First-principles data

According to LDA, As1 Mg1 Ru1(101̄0) in P6̄2m (5.8 Å thick film) (remark: doubtful: it includes the strain energy of another functional's geometry) has a specific surface energy of 1.67 J/m².
According to PET-OMat-S (machine-learned potential), Mo1 Ta5 in C2/m has an atomic volume of 17.8 Å³ per atom.
At the HSE12s level, permingeatite (Cu₃SbSe₄) shows a DOS within ~0.4 eV of EF of 0.097 states/eV per atom.
At the HSE12+SOC level, In3 Sc1 Zr2(100) in Cmmm (8.8 Å thick film) shows a vacuum work function of 3.93 eV.
At the r2SCAN level, neutral carbon in an interstitial position (Cᵢ) in Ag1 Al2 Au2 La1 in P3̄m1 (24 atoms/cell) shows a DOS within ~0.4 eV of EF of 0.385 states/eV per atom.
According to rev-vdW-DF2, an oxygen substitutional on nitrogen (ON) (site 3 of 6) in Al2 B3 N6 Sc1 in Cm (doped with 16.7% oxygen) (remark: doubtful: the moment doesn't fit the electron count, so bands are partly filled on this k-mesh) has a total spin magnetic moment of the cell of 0.555 μ_B and a maximum local spin moment of 0.242 μ_B.
According to rMS-RPBEl, a gold substitutional on copper (AuCu) in Cu1 Nb4 Si1 in P4/mcc (1/4 substitution) (remark: doubtful: it includes the strain energy of another functional's geometry) has a ΔE_sub of -0.24 eV.
At the DD-PBE0 level, Cr1 La2 O6 in C2/c shows a calculated largest Eg near the Fermi energy of 4.097 eV and a calculated HOMO-LUMO gap of 4.097 eV. When Cr1 La2 O6 (C2/c) is measured, the band gap is 2.39 eV (powder, diffuse reflectance absorption edge).